Ru2Ge3 (P-4c2), -0.75% biaxial strain in the (001) plane
functional: SevenNet-0 (machine-learned potential)
average volume per atom: 15.7 Å³ per atom
measured: unstrained Ru2Ge3 (P-4c2): volume = 14.76 Å³/atom (diffraction)

ilmenite magnesium titanium trioxide, +1% biaxial strain in the (0001) plane
functional: WC
calculated E$_{g}$ (direct): 3.514 eV
measured: unstrained MgTiO3 (geikielite, R-3): band gap = 3.7 eV